| formula | space group | system | experiment | functional | remark | result |
|---|---|---|---|---|---|---|
| CaCdBr4 | P2/m | - | - | PBE+D3(BJ) | - | atomic volume 30.4 Å3/atom |
| RuPt | P4/mmm | lattice fixed to that of FeRu | - | GGA-PBE | - | N(E) within ~0.2 eV of E_F 1.027 states/eV per atom; average Fermi velocity 6.290 10⁵ m/s |
| TaPV2O10 | Pm | - | - | GGA-PBE | doubtful | electron band mass 4.56 m0 |
| PbHgSSe | R3m | under an applied pressure of 1 GPa | - | GGA-PBEsol | - | lattice constant a 4.096 Å; lattice constant c 19.65 Å; density 9.051 g/cm^3; average nearest-neighbor distance 2.823 Å; minimum first-shell distance around Se 2.842 Å; d_max from Se to its first coordination shell 2.994 Å |
| Mg2ZnO3 | P-6m2 | +1.2% uniaxial deformation along [1-100] | - | GGA-PBEsol | - | strain energy per atom 0.475 meV atom⁻¹; longitudinal stress in uniaxial tension (+) or compression (−) 1.100 GPa |
| Hf3Nb4C3N4 | Cm | +1% uniaxial strain along [010] | - | revTPSS | - | N(E) within ~0.4 eV of E_F 0.329 states/eV per atom |
| MoAlN2 | P4/mmm | - | - | GGA-PBE | doubtful | N(E) within ~0.2 eV of E_F 0.473 states/eV per atom; average Fermi velocity 5.675 10⁵ m/s |
| L12 Pt3Ga | Pm-3m | - | a = 3.893 Å (L1_2) | GGA-PBEsol | - | density 18.48 g/cm^3; average nearest-neighbor distance 2.751 Å; lattice constant a 3.890 Å; mean distance between the gallium site and the 12 closest atoms 2.751 Å |
| CdZn2O3 | P3m1 | - | - | MACE-MPA-0 (machine-learned potential) | - | atomic volume 13.8 Å3/atom |
| cubic perovskite SrNbO3 | Pm-3m | (001) in-plane biaxial strain of +1.2% | - | AM05 | doubtful: the k-mesh, or the interpolation on it, may be too coarse | DOS at the Fermi level 0.255 states/eV per atom |
| Li2GaAlGe2 | R3m | +5.4% shear strain between [11-20] and [0001] | - | HSE | - | calculated bandgap 0.17 eV |
| silica | Fddd | +0.5% uniaxial deformation along [100] | SiO2 (amorphous): electron mass 0.5 m_e (film, tunnelling effective mass, thermally grown thin oxide, Fowler-Nordheim tunnelling) | GGA-PBE | - | electron band mass 0.56 m0 |
| Au2AgSn | P-6m2 | -2% biaxial strain in the (0001) plane | - | PET-OMAD-S (machine-learned potential) | - | atomic volume 20.8 Å3/atom |
| RhNiAl2 | P4/mmm | - | - | GGA-PBE | - | C13 145.0 GPa; C33 228.8 GPa; C44 113.3 GPa; VRH Poisson's ratio 0.301; isotropic aggregate V_P 6.343 km s⁻¹; S-wave velocity of the polycrystalline material 3.385 km s⁻¹ |
| hafnium titanate | Pmmm | +1.5% uniaxial deformation along [010] | - | PET-OMat-S (machine-learned potential) | - | strain energy per atom 2.991 meV atom⁻¹; longitudinal stress in uniaxial tension (+) or compression (−) 5.396 GPa |
| MgZnSn2O6 | R3 | - | - | rigid-ion Morse (force field) | - | lowest zone-center optical phonon frequency (negative if imaginary) 142.7 1/cm |
| MoSTe | - | 2D form, biaxially strained in plane by -1% | - | GGA-PBE | doubtful | ionization potential (IP) 4.43 eV |
| BaPtBi | P213 | - | - | GGA-PBEsol | - | calculated bandgap 0.00 eV |
| Ag3Bi | Pmm2 | on the lattice of Ag3Sb | - | rSCAN | - | calculated bandgap 0.00 eV |
| HfZr3O8 | Amm2 | - | - | r²SCAN | - | electron band mass 0.87 m0 |
| GeSi15 | Amm2 | (010) in-plane biaxial strain of +1% | - | GFN1-xTB (tight binding) | - | atomic volume 22.4 Å3/atom |
| Ga3AlO6 | R3 | +1% biaxial strain in the (0001) plane | Al0.5Ga1.5O3 (alloy, monoclinic beta, C2/m): band gap 5.15 eV (film, XPS energy loss onset) | LDA | - | calculated minimum direct band gap 3.451 eV |
| BeGeSb2 | P3m1 | - | - | GGA-PBEsol | - | ΔH_f 0.12 eV/atom |
| H4MgCdO4 | C2/m | - | - | PBE+D3(BJ) | - | static dielectric constant 8.8 |
| Li4C2PN3 | Amm2 | ε = +2.4% along [001], all other strain components zero | - | GGA-PBEsol | - | average nearest-neighbor distance 1.615 Å; minimum first-shell distance around C 1.218 Å; d_max from C to its first coordination shell 1.247 Å |
| Ga2InB3P6 | P3m1 | - | - | rev-vdW-DF2 | - | atomic volume 16.7 Å3/atom |
| BaSrTi2O6 | Cm | -3% biaxial strain in the (001) plane | - | GGA-PBE | - | strain energy per atom 8.428 meV atom⁻¹; average in-plane stress (σ_xx + σ_yy)/2 (tensile > 0) -4.218 GPa |
| AlInN2 | P-4m2 | - | - | PET-OMat-S+D3(BJ) (machine-learned potential) | - | ΔH_f -0.73 eV/atom |
| aluminum nitride | - | -2.4% uniaxial deformation along [11-20] | unstrained AlN (2H, P63mc): band gap 6.2 eV (300 K) | GW (G₀W₀@PBE) | - | calculated bandgap 5.96 eV |
| K2Li2TeSe3 | P3m1 | under an applied pressure of 0.5 GPa | - | GLLB-SC | - | harmonic average of the effective mass of holes over crystal directions 0.992 m0 |
| KLaCr2O6 | P4/mmm | at 2 GPa | - | r²SCAN | - | N(E) within ~0.2 eV of E_F 0.358 states/eV per atom; spin polarization P close to the Fermi level 100 %; maximum atom-resolved spin moment 1.642 Bohr magnetons |
| ScBSb2 | Amm2 | - | - | GGA-PBEsol | - | ΔH_f 0.10 eV/atom |